Calculated properties

Compound  Symmetry  System  lab value  Method  Remark  Result
TiTaNbN3  C2/m  -  -  DFT-LDA  -  electronic DOS in a window of about ±0.4 eV centered on the Fermi energy 0.418 states/eV per atom; energy relative to the Imm2 ordering 1.012 meV/atom
HfTi4Se10  P-3m1  +1.6% biaxial strain in the (0001) plane  -  DFT-LDA  doubtful: the average over energy may be far from the value at the Fermi level itself, and can even change the other way  electronic DOS in a window of about ±0.4 eV centered on the Fermi energy 0.321 states/eV per atom
Co2Si-type dinickel germanide  -  sheared by +4.5% between the [010] and [001] axes  -  r²SCAN  doubtful: the average over energy may be far from the value at the Fermi level itself, and can even change the other way  electronic DOS in a window of about ±0.4 eV centered on the Fermi energy 0.457 states/eV per atom
Co₇Ge₄  P6̄m2  +1.5% (0001) biaxial strain, out-of-plane dimension fixed  -  DFT-LDA  -  electronic DOS in a window of about ±0.4 eV centered on the Fermi energy 1.164 states/eV per atom; spin polarization around the Fermi energy -25.21 %; largest atomic spin magnetic moment 0.882 μB; average in-plane normal stress (+ tensile, − compressive) 7.676 GPa
Ta₃AlC₂ MAX phase  -  -  -  GGA-PBEsol  -  electronic DOS in a window of about ±0.4 eV centered on the Fermi energy 0.200 states/eV per atom
Mn  I4/mmm  -  Mn (I-43m): ordered moment 0.2 μB (for Mn)  WC  -  electronic DOS in a window of about ±0.4 eV centered on the Fermi energy 1.333 states/eV per atom; largest atomic spin magnetic moment 1.073 μB
δ-molybdenum mononitride  P6₃mc  +1.2% uniaxial strain parallel to [0001]  -  GGA-PBE  -  electronic DOS in a window of about ±0.4 eV centered on the Fermi energy 0.412 states/eV per atom
HfTaMoC₃  P3̄m1  at 20 gigapascals  -  r²SCAN  -  electronic DOS in a window of about ±0.4 eV centered on the Fermi energy 0.312 states/eV per atom
SnSTe  F4̄3m  at the lattice parameters of MoSTe  -  GGA-PBEsol  doubtful  electronic DOS in a window of about ±0.4 eV centered on the Fermi energy 0.328 states/eV per atom
Mn2FePd9  P4/mmm  on the lattice of Mn2FeNi9  -  GGA-PBE  -  electronic DOS in a window of about ±0.4 eV centered on the Fermi energy 0.787 states/eV per atom; spin polarization around the Fermi energy 13.01 %; largest atomic spin magnetic moment 3.332 μB
ordered PtGe₀.₃₇₅Si₀.₆₂₅  Pm  uniaxially strained by +2% along [100], zero transverse strain  -  r²SCAN  -  electronic DOS in a window of about ±0.4 eV centered on the Fermi energy 0.263 states/eV per atom; strain energy E_s 5.138 meV/atom; σ_uniaxial (tensile > 0) 4.715 GPa
ZrWMo4N6  P3m1  +2.4% uniaxial strain along [1-100]  -  vdW-DF-cx  -  electronic DOS in a window of about ±0.4 eV centered on the Fermi energy 0.422 states/eV per atom
CdSn₅Se₆  Cmm2  uniaxially strained by +1% along [010], zero transverse strain  -  DFT-LDA  -  electronic DOS in a window of about ±0.4 eV centered on the Fermi energy 0.184 states/eV per atom
HfNbTi₂O₈  Cmm2  +1% uniaxial strain parallel to [100]  -  GGA-PBEsol  -  electronic DOS in a window of about ±0.4 eV centered on the Fermi energy 0.348 states/eV per atom; spin polarization around the Fermi energy 35.12 %; largest atomic spin magnetic moment 0.261 μB; strain energy E_s 1.292 meV/atom; σ_uniaxial (tensile > 0) 3.976 GPa
AuRuV2O7  C2  -  -  optB88-vdW  doubtful  electronic DOS in a window of about ±0.4 eV centered on the Fermi energy 0.344 states/eV per atom; spin polarization around the Fermi energy -56.98 %
Ir₂Ag₃Cu₁₁  P3m1  -  -  DFT-LDA  -  electronic DOS in a window of about ±0.4 eV centered on the Fermi energy 0.437 states/eV per atom